Computed values

Crystal & Symmetry & Case & experiment & Functional & Result \\
\hline
trigonal Sn2GeSi9 & P3m1 & Ga atom occupying a Ge lattice site (GaGe), 1 of 4 replaced & - & r2SCAN meta-GGA & density of states within about 0.4 eV of the Fermi level 0.084 states/eV per atom \\
monoclinic RuBiSb & P2_1/c & - & - & r2SCAN meta-GGA & volume 22.8 Å³ per atom \\
monoclinic Sc3SbSe2 & C2/c & Te atom occupying a Se lattice site (TeSe) (site 1 of 2), 1 of 12 replaced & - & r2SCAN meta-GGA & lattice constant a 6.896 Å; lattice constant b 11.96 Å; lattice constant c 6.889 Å; mean distance from the doped site to its 6 nearest neighbours 2.942 Å; change in volume per atom 1.302 % \\
trigonal tin dioxide & P-3m1 & two-dimensional crystal, layer count 3 & SnO2 (rutile, P42/mnm): ionisation energy 8.5 eV & r2SCAN+D3(BJ) & ionization energy 8.63 eV \\